r²SCAN predicts that GeSi3 (space group R3m, rhombohedral) (+2% biaxial strain in the (0001) plane) (remark: without LO-TO splitting) has a maximum zone-center phonon frequency (no LO-TO splitting) of 483 cm^-1. When Si0.75Ge0.25 (diamond-type random alloy, Fd-3m) is measured, the highest zone-centre phonon is 502 cm⁻¹ (film, 300 K, Raman scattering).

GGA-PBEsol predicts that TaHf2C3 (space group P-3m1, trigonal) (remark: without LO-TO splitting) has a maximum zone-center phonon frequency (no LO-TO splitting) of 662 cm^-1.

PET-OMAD-S (machine-learned potential) predicts that TaTi3Si4 (space group Pmmm, orthorhombic) (remark: without LO-TO splitting) has a maximum zone-center phonon frequency (no LO-TO splitting) of 394 cm^-1.

GFN1-xTB (tight binding) predicts that Ge3Si (space group P63mc, hexagonal) (remark: without LO-TO splitting) has a maximum zone-center phonon frequency (no LO-TO splitting) of 323 cm^-1.

RPBE predicts that CsCl-type RuSi (-4.5% uniaxial strain along [001], other dimensions held) (remark: without LO-TO splitting) has a maximum zone-center phonon frequency (no LO-TO splitting) of 259 cm^-1.

GGA-PBE predicts that Ru4Ge3C (space group R3, rhombohedral) (+1.5% uniaxial strain along [0001]) (remark: without LO-TO splitting) has a maximum zone-center phonon frequency (no LO-TO splitting) of 570 cm^-1.

r²SCAN gives K2GeF6 (space group P-3m1) (on the lattice of K2IrF6) (remark: without LO-TO splitting) a maximum zone-center phonon frequency (no LO-TO splitting) of 602 cm^-1. Measurements on unstrained K2GeF6 (P-3m1) find a highest zone-centre phonon of 630 cm⁻¹ (powder, Raman).

GGA-PBEsol predicts that GeSi3O8 (space group Immm, orthorhombic) (+1.5% biaxial strain in the (010) plane) (remark: without LO-TO splitting) has a maximum zone-center phonon frequency (no LO-TO splitting) of 874 cm^-1.

GGA-PBE predicts that ilmenite-type LiNbO3 (space group R-3, rhombohedral) (remark: without LO-TO splitting) has a maximum zone-center phonon frequency (no LO-TO splitting) of 763 cm^-1. Measurements on LiNbO3 (R-3) find a highest zone-centre phonon of 738 cm⁻¹ (powder, Raman scattering).

vdW-DF-C09 predicts that AuI (space group P42/ncm) (remark: without LO-TO splitting) has a maximum zone-center phonon frequency (no LO-TO splitting) of 209 cm^-1.

PBE+D3(BJ) predicts that 3R-WS2 (space group R3m, rhombohedral) (+3.6% shear strain between [1-100] and [0001]) (remark: without LO-TO splitting) has a maximum zone-center phonon frequency (no LO-TO splitting) of 433 cm^-1. As measured, WS2 (P63/mmc) has a highest zone-centre phonon of 438 cm⁻¹ (at 300 K, by infrared reflectance, on a pressed pellet).

r²SCAN gives GeSi7 (space group Pm, monoclinic) (-2.4% uniaxial strain along [001]) (remark: without LO-TO splitting) a maximum zone-center phonon frequency (no LO-TO splitting) of 518 cm^-1.

SevenNet-0 (machine-learned potential) predicts that Mg3Cu5O8 (space group Pm, monoclinic) (remark: without LO-TO splitting) has a maximum zone-center phonon frequency (no LO-TO splitting) of 510 cm^-1.

GGA-PBE predicts that Ir11Ni (space group P-6m2, hexagonal) (at 4 GPa) (remark: without LO-TO splitting) has a maximum zone-center phonon frequency (no LO-TO splitting) of 253 cm^-1.

PET-MAD-S 1.6 (machine-learned potential) predicts that YGa2Al3N6 (space group Cm) (remark: without LO-TO splitting) has a maximum zone-center phonon frequency (no LO-TO splitting) of 818 cm^-1.

GGA-PBEsol predicts that B2 NbRu (space group Pm-3m, cubic) (remark: without LO-TO splitting) has a maximum zone-center phonon frequency (no LO-TO splitting) of 128 cm^-1.

LDA predicts that CSi3 (space group P-4m2, tetragonal) (remark: without LO-TO splitting) has a maximum zone-center phonon frequency (no LO-TO splitting) of 639 cm^-1.

PET-OMat-S (machine-learned potential) gives C3Si7 (space group I-4m2, tetragonal) (remark: without LO-TO splitting) a maximum zone-center phonon frequency (no LO-TO splitting) of 795 cm^-1.

r²SCAN predicts that In2GaAlSb4 (space group P3m1, trigonal) (remark: without LO-TO splitting) has a maximum zone-center phonon frequency (no LO-TO splitting) of 311 cm^-1.

PET-MAD-S 1.6 (machine-learned potential) gives WRu3O8 (space group Pmmm) (remark: without LO-TO splitting) a maximum zone-center phonon frequency (no LO-TO splitting) of 722 cm^-1.

GGA-PBE predicts that cubic perovskite SrNbO3 (-1% uniaxial strain along [110]) (remark: without LO-TO splitting) has a maximum zone-center phonon frequency (no LO-TO splitting) of 593 cm^-1.

SevenNet-l3i5 (machine-learned potential) predicts that Sn3C3Si2 (space group P3m1, trigonal) (remark: without LO-TO splitting) has a maximum zone-center phonon frequency (no LO-TO splitting) of 1153 cm^-1.

SevenNet-l3i5+D3(BJ) (machine-learned potential) gives tetradymite-type Sb2SeTe2 (+2% biaxial strain in the (0001) plane) (remark: without LO-TO splitting) a maximum zone-center phonon frequency (no LO-TO splitting) of 178 cm^-1. In experiments on unstrained Sb2SeTe2 (rhombohedral tetradymite-type, R-3m), the highest zone-centre phonon is 168 cm⁻¹ (300 K, polarised micro-Raman).

GGA-PBEsol predicts that CaF2 (space group Pnnm, orthorhombic) (remark: without LO-TO splitting) has a maximum zone-center phonon frequency (no LO-TO splitting) of 427 cm^-1. When CaF2 (fluorite, Fm-3m) is measured, the highest zone-centre phonon is 323 cm⁻¹ (single crystal, 300 K, Raman spectroscopy).

rigid-ion Morse (force field) predicts that K2NiF4-type Ba2SnO4 (-3.6% biaxial strain in the (001) plane, other dimensions held) (remark: without LO-TO splitting) has a maximum zone-center phonon frequency (no LO-TO splitting) of 826 cm^-1.

PET-OMat-S (machine-learned potential) predicts that In2NiAg (space group F-43m, cubic) (remark: without LO-TO splitting) has a maximum zone-center phonon frequency (no LO-TO splitting) of 143 cm^-1.

SevenNet-0 (machine-learned potential) predicts that K3PBr6 (space group Fm-3m, cubic) (remark: without LO-TO splitting) has a maximum zone-center phonon frequency (no LO-TO splitting) of 262 cm^-1.

GGA-PBEsol gives HfZrO4 (space group P-4m2, tetragonal) (+1.2% biaxial strain in the (001) plane) (remark: without LO-TO splitting) a maximum zone-center phonon frequency (no LO-TO splitting) of 645 cm^-1.

r²SCAN gives HP3-SiS2 (-1.5% uniaxial strain along [100]) (remark: without LO-TO splitting) a maximum zone-center phonon frequency (no LO-TO splitting) of 547 cm^-1. In experiments on unstrained SiS2 (bulk chain structure of edge-sharing tetrahedra, Ibam), the highest zone-centre phonon is 630 cm⁻¹ (Raman).

MACE-MPA-0 (machine-learned potential) gives RbKAu2 (space group Fm-3m, cubic) (at 1 GPa) (remark: without LO-TO splitting) a maximum zone-center phonon frequency (no LO-TO splitting) of 107 cm^-1.

rigid-ion Morse (force field) gives wurtzite MgO (space group P63mc) (-3% biaxial strain in the (11-20) plane) (remark: without LO-TO splitting) a maximum zone-center phonon frequency (no LO-TO splitting) of 611 cm^-1. Experimentally, unstrained MgO (rocksalt, Fm-3m) has a highest zone-centre phonon of 396.5 cm⁻¹ (single crystal, 295 K, infrared reflectance).

GGA-PBE gives ScGaN2 (space group P3m1) (on the lattice of ScAlN2) (remark: without LO-TO splitting) a maximum zone-center phonon frequency (no LO-TO splitting) of 634 cm^-1.